At the hybrid DFT (HSE06) level, SrB4O7 [Pmn21] shows an atomic volume of 8.4 Å³ per atom. Experimentally, SrB4O7 (Pmn21) has a volume of 8.42 Å³/atom (diffraction).
At the rev-vdW-DF2 level, Pd2TiIn [Fm-3m] shows an atomic volume of 16.4 Å³ per atom.
According to SCAN, Ba2CuTeO6 [C2/m] has an atomic volume of 14.1 Å³ per atom. When Ba2CuTeO6 (I4/m) is measured, the volume is 13.50 Å³/atom (diffraction).
At the DFT-LDA level, NaCl-type TmAs shows an atomic volume of 21.9 Å³ per atom. In experiments on it, the volume is 23.28 Å³/atom (diffraction).
According to optB86b-vdW, La2ZrS5 [Pnma] has an atomic volume of 21.6 Å³ per atom. As measured, it has a volume of 21.71 Å³/atom (100 K, diffraction).
At the rev-vdW-DF2 level, Cs2W3O9(TeO3) [P63] shows an atomic volume of 16.2 Å³ per atom. In experiments on Cs2W3O9(TeO3) (P63), the volume is 16.03 Å³/atom (296 K, diffraction).
At the revTPSS level, α-GeTe [R3m] shows an atomic volume of 26.8 Å³ per atom. Experiment gives GeTe (Fm-3m) a volume of 27.27 Å³/atom (diffraction).
According to revTPSS, Ti3AlC2 [P63/mmc] has an atomic volume of 12.6 Å³ per atom.
At the optB86b-vdW level, SrCu2O2 [I41/amd] shows an atomic volume of 14.6 Å³ per atom.
At the HSEsol level, CsOs2O6 [Fd-3m] shows an atomic volume of 14.2 Å³ per atom.
At the optB88-vdW level, La2Zr2O7 pyrochlore shows an atomic volume of 14.4 Å³ per atom. Experiment gives it a volume of 14.26 Å³/atom (diffraction).
According to AM05, hexagonal Pd2Ge has an atomic volume of 14.6 Å³ per atom.
According to optB86b-vdW, tetragonal NaBH4 [P42/nmc] has an atomic volume of 9.0 Å³ per atom.
At the r2SCANh level, BiCu3S3 [P212121] shows an atomic volume of 19.4 Å³ per atom. Experimentally, it has a volume of 19.26 Å³/atom (diffraction).
According to DFT (PBE), Heusler Ni2NbGa [Fm-3m] has an atomic volume of 13.4 Å³ per atom.
At the r2SCAN+rVV10 level, RbBiGeS4 [P21/c] shows an atomic volume of 26.9 Å³ per atom. Experimentally, it has a volume of 27.41 Å³/atom (153 K, diffraction).
At the PBE+D3 level, SbO2 [Pna21] shows an atomic volume of 13.2 Å³ per atom. Experiment gives it a volume of 12.83 Å³/atom (diffraction).
According to HSE06+D3, ZnSO4·7H2O [P212121] has an atomic volume of 8.7 Å³ per atom.
According to PET-MAD (a learned potential that was trained on r2SCAN), at its own relaxed structure and not DFT's, pyrite-type OsSe2 has an atomic volume of 17.9 Å³ per atom. Experiment gives OsSe2 (Pa-3) a volume of 17.52 Å³/atom (diffraction).
At the vdW-DF2 level, GdNi [Cmcm] shows an atomic volume of 22.2 Å³ per atom. When it is measured, the volume is 20.66 Å³/atom (diffraction).
According to DFT (PBEsol), BiMg2VO6 [Pnma] has an atomic volume of 13.2 Å³ per atom.
According to RPBE, α-MnS [Fm-3m] has an atomic volume of 17.7 Å³ per atom. Measurements on MnS (Fm-3m) find a volume of 17.82 Å³/atom (diffraction).
According to DFT (r2SCAN), Hf3Ge2 [P4/mbm] has an atomic volume of 18.8 Å³ per atom.
According to optB88-vdW, NbMn2 Laves phase has an atomic volume of 13.1 Å³ per atom.